HfSiO₄ (F-43m, No. 216), biaxially strained by +2% in the (001) plane, cell otherwise fixed
functional: GW (G0W0@LDA)
calculated direct gap Eg,dir: 7.175 eV

SnCuO2 (Pm)
functional: PBE+U+D3
average DOS within approximately ±0.4 eV of the Fermi level: 0.359 states/eV per atom

Li7NbO6 (R3)
functional: HSE06@PBE
calculated direct gap Eg,dir: 6.116 eV

WGePbO₆ (P2, No. 3), P = 2 GPa
functional: HSE06@PBE
calculated direct gap Eg,dir: 4.676 eV

Ge₂As₂Te₅ (P-3m1, No. 164), P = 3 GPa
functional: HSE06
calculated band gap: 0.25 eV

Cd8S4Te3Se (P3m1)
functional: r2SCAN
calculated band gap: 0.58 eV

InCuOTe (Pmm2, No. 25), P = 2 GPa
functional: WC+SOC
average DOS within approximately ±0.2 eV of the Fermi level: 0.292 states/eV per atom
avg. Fermi velocity vF: 3.865 10⁵ m/s

β-quartz SiO₂
functional: PBEsol
remark: without LO-TO splitting
highest Γ-point phonon frequency: 1179 1/cm
experiment: SiO2 (rutile (stishovite), P42/mnm): highest zone-centre phonon = 967 cm⁻¹ (Raman scattering)

Ti₂Ru₄PtAl₃ (R3m, No. 160), uniaxially strained by +3% along [0001], zero transverse strain
functional: r2SCAN+rVV10
average DOS within approximately ±0.2 eV of the Fermi level: 0.337 states/eV per atom
strain-induced change in total energy: 13.65 meV/atom
uniaxial stress (+ tensile, − compressive): 10.28 GPa

ordered ZrSi₀.₅Ge₀.₅Te₄ (Pmmm, No. 47)
functional: PBEsol
volume: 30.3 A^3/atom

ZrGeO₄ (Pmn2₁, No. 31)
functional: MACE-MPA-0+D3(BJ) (machine-learned potential)
remark: without LO-TO splitting
highest Γ-point phonon frequency: 751 1/cm
experiment: ZrGeO4 (I41/a): highest zone-centre phonon = 802 cm⁻¹ (powder, Raman spectroscopy)

CdGeO₃ (R-3c, No. 167), biaxial ε∥ = -2%, (0001) plane
functional: PBEsol
conduction-band effective mass: 0.19 m0

ordered Ba₀.₅Sr₀.₅ZrO₃ (Imm2, No. 44)
functional: PBEsol
remark: doubtful
hole effective mass mh* harmonically averaged over directions: 2.436 m0

ordered Si₀.₅Ge₀.₅ (Pmma, No. 51), biaxially strained by +3% in the (010) plane, cell otherwise fixed
functional: PBEsol
strain-induced change in total energy: 22.91 meV/atom
average in-plane normal stress (+ tensile, − compressive): 5.295 GPa

PbFCl-type CaFCl, biaxial ε∥ = +1.2%, (100) plane
functional: PBE0@PBE
calculated band gap: 8.20 eV

ordered Na₀.₇₅Li₀.₂₅S (P-3m1, No. 164)
functional: PET-MAD-S 1.6+D3(BJ) (machine-learned potential)
volume: 19.8 A^3/atom

ordered Ta₀.₂₅Nb₀.₇₅Se₂ (Cmmm, No. 65)
functional: PBEsol
volume: 22.7 A^3/atom

LiVW₂O₉ (P-3m1, No. 164)
functional: PBE+U
cell length a: 5.417 angstrom
unit cell dimension c: 6.594 angstrom

CoHgAsBr (P3m1, No. 156)
functional: PBE
ΔHf: -0.07 eV/atom

Co2PdSi6 (P-3m1)
functional: PET-OMat-S (machine-learned potential)
remark: without LO-TO splitting
highest Γ-point phonon frequency: 368 1/cm

HfZr₂N₃ (C2/m, No. 12)
functional: SevenNet-0 (machine-learned potential)
remark: without LO-TO splitting
highest Γ-point phonon frequency: 475 1/cm

TaWC (P3m1, No. 156), constrained to the HfWC lattice
functional: PET-OMAD-S (machine-learned potential)
bulk modulus B0: 206 GPa

MgO (P4₂/mnm, No. 136)
functional: HSE06
calculated band gap: 5.25 eV
experiment: MgO (rock salt, Fm-3m): band gap = 7.83 eV

Na₃Au (Fm-3m, No. 225)
functional: r2SCAN
average DOS within approximately ±0.2 eV of the Fermi level: 0.275 states/eV per atom
avg. Fermi velocity vF: 8.271 10⁵ m/s

ordered NaTa₀.₅Nb₀.₅O₃ (Pmm2, No. 25)
functional: PBE
calculated band gap: 2.02 eV

Au₂CuSn₃ (C2/m, No. 12), biaxial ε∥ = -2.4%, (100) plane
functional: r2SCAN
average DOS within approximately ±0.4 eV of the Fermi level: 0.347 states/eV per atom
strain-induced change in total energy: 11.54 meV/atom
average in-plane normal stress (+ tensile, − compressive): -3.568 GPa

Zr5Al2C3 (R-3m), -4.5% biaxial strain in the (0001) plane, other dimensions held
functional: SevenNet-l3i5 (machine-learned potential)
strain-induced change in total energy: 80.11 meV/atom
average in-plane normal stress (+ tensile, − compressive): -19.15 GPa

wurtzite AlSb, biaxial ε∥ = -1.5%, (0001) plane
functional: LDA
calculated band gap: 0.99 eV
experiment: unstrained AlSb (zincblende, F-43m): band gap = 1.58 eV (300 K)

AlCl₃ (R-3c, No. 167)
functional: MACE-MPA-0 (machine-learned potential)
volume: 21.5 A^3/atom
experiment: AlCl3 (C2/m): volume = 22.09 Å³/atom (diffraction)

Pb₂SnTiO₆ (P2₁/c, No. 14)
functional: HSE03
calculated band gap: 2.47 eV

MnFePtPd₅ (Pmmm, No. 47)
functional: LDA
magnetic moment: 1.06 μB per atom

HfGeSi2O8 (P3)
functional: r2SCAN
conduction-band effective mass: 0.61 m0